Computed values

With MACE-MPA-0 (machine-learned potential), we obtain for HfTaSi$_2$ in P4/mmm a shear modulus (Hill average) of 72.14 GPa, a Young's modulus (Hill average) of 182.7 GPa, an elastic constant C11 of 221.6 GPa, an elastic constant C12 of 145.1 GPa, an elastic constant C13 of 22.31 GPa and an elastic constant C33 of 349.2 GPa.
With GGA-PBE, we obtain for the strontium ruthenium tin oxide Sr₂RuSnO₆ in P4/mcc a density of states within about 0.4 eV of the Fermi level of 0.328 states/eV per atom, a spin polarisation near the Fermi level of -58.54 %, a largest spin moment on one atom of 1.425 μB and an energy relative to the I4/m order of -7.601 meV/atom.
Calculations on Ge$_3$Si in C2/m with MACE-MPA-0 (machine-learned potential) yield a lowest optical phonon at the zone centre (negative if imaginary) of 74.40 cm⁻¹.
With GGA-PBE, we obtain for BaLa$_2$ZrO$_6$ in P2$_1$/c (-2% uniaxial strain along [010]) a theoretical smallest direct gap of 2.521 eV.
With GGA-PBE, we obtain for Nb$_6$InSn in Pm$\bar{3}$ a lattice constant a of 5.326 Å, a density of 8.692 g/cm³ and a mean distance to the nearest neighbour of 2.712 Å.
Calculations on Si$_5$Ge$_3$ in P$\bar{4}$3m (at 1.5 GPa) with PBE+D2 yield a theoretical smallest direct gap of 0.422 eV.
Measurements on BP (F-43m) find a volume of 11.77 Å³/atom (diffraction). With LDA, we obtain for c-boron monophosphide a volume of 11.3 Å³/atom.
In the lab, ZnTe (F-43m) shows a band gap of 2.39 eV (2 K). Calculations on zinc telluride in P6$_4$22 with HSE06@PBE yield a theoretical band gap of 1.28 eV.
With LDA, we obtain for CrTaO$_2$S$_2$ in Cmmm a magnetic moment of 0.46 μB/atom.
With GGA-PBEsol, we obtain for NaLiSi$_2$ in Imm2 a volume of 25.3 Å³/atom.
With RPBE, we obtain for monoclinic HfNbO₄ in Pc (at the lattice parameters of HfVO₄) (remark: doubtful: the average over energy may be far from the value at the Fermi level itself, and can even change the other way) a density of states within about 0.4 eV of the Fermi level of 0.461 states/eV per atom.
With r²SCAN, we obtain for GeSi$_{11}$ in C2 (+1.5% shear strain between [100] and [010]) a hole mass (harmonic mean over directions) of 0.216 m_e, an energy relative to the unstrained cell of 1.166 meV/atom and a shear stress of 1.224 GPa.
With SevenNet-0 (machine-learned potential), we obtain for ZnMnS$_2$ in R3m (remark: not the ground state) a bulk modulus of 64 GPa.
With PBE+D3(BJ), we obtain for SnPtS$_4$ in P2/m (-1% biaxial strain in the (001) plane) a volume of 19.7 Å³/atom.
Calculations on WC-type vanadium mononitride in P$\bar{6}$m2 with PET-OMat-S (machine-learned potential) yield an elastic constant C44 of 223.5 GPa.
Experimentally, unstrained BaTiO3 (P4mm) has a volume of 12.86 Å³/atom (diffraction). Calculations on tetragonal perovskite barium titanium oxide (+1% biaxial strain in the (001) plane) with rigid-ion Morse (force field) (remark: doubtful) yield a volume of 12.9 Å³/atom.
With PET-MAD-S 1.6 (machine-learned potential), we obtain for In3GaN4 in P2/m a volume of 11.8 Å³/atom.
With PBE+D3(BJ), we obtain for zirconium(III) chloride in P$\bar{3}$1m a theoretical band gap of 0.00 eV.
Calculations on Mn$_2$Co$_2$N in P4/mmm (+2% biaxial strain in the (110) plane, other dimensions held) with PET-OMat-S (machine-learned potential) yield an energy relative to the unstrained cell of 9.969 meV/atom and a mean in-plane stress, positive in tension of 7.070 GPa.
Calculations on Ge$_3$HfTi$_2$O$_9$ in P4/mmm with HSE yield a theoretical smallest direct gap of 3.014 eV.
With optB86b-vdW, we obtain for a free-standing 2D crystal of Bi$_2$Al$_2$As$_3$Cl$_3$ (remark: doubtful) an electron affinity of 4.52 eV.
Calculations on NaH2As3O9 in P-1 (+1% biaxial strain in the (001) plane) with GGA-PBEsol yield an energy relative to the unstrained cell of 0.553 meV/atom and a mean in-plane stress, positive in tension of 1.026 GPa.
Calculations on Ni3Cu in I4/mmm with BLYP (remark: doubtful: it includes the strain energy of another functional's geometry) yield an energy relative to the R-3m structure of 20.77 meV/atom.
Calculations on HfCrTaN$_3$ in P3m1 with PET-OMat-S (machine-learned potential) (remark: without LO-TO splitting) yield a highest zone-center phonon of 541 cm-1.
In the lab, unstrained C (P63/mmc) shows a volume of 5.66 Å³/atom (diffraction). Calculations on lonsdaleite (C) in P63/mmc (-1.5% biaxial strain in the (10-10) plane) with GGA-PBE yield a volume of 5.5 Å³/atom.
With GGA-PBEsol, we obtain for AgZn$_3$SbO$_6$ in R$\bar{3}$c a formation energy of -1.13 eV/atom.
Calculations on lanthanum orthoferrite in Pm$\bar{3}$m (on the lattice of LaAlO3) with GGA-PBE yield a mean distance to the nearest neighbour of 2.068 Å and a mean distance from the Fe site to its 6 nearest neighbours of 1.910 Å.
In experiments on AuTe2I (Pmma), the volume is 30.24 Å³/atom (diffraction). Calculations on AuTe₂I in Pmma with GGA-PBEsol yield a volume of 29.9 Å³/atom.
With GGA-PBE, we obtain for CdZn5O6 in P3m1 (at 12 GPa) a change in volume of -8.005 %.
With GGA-PBE, we obtain for scheelite hafnium germanate (+3% biaxial strain in the (001) plane) an electron effective mass of 0.77 m_e.
Calculations on WMoCo$_6$ in P$\bar{6}$m2 (+1% biaxial strain in the (0001) plane) with RPBE yield a magnetic moment of 0.19 μB/atom.
Measurements on CdSe (F-43m) find a band gap of 1.7 eV (zincblende, 300 K). With revPBE, we obtain for zinc-blende cadmium(II) selenide in F$\bar{4}$3m a theoretical smallest direct gap of 0.619 eV.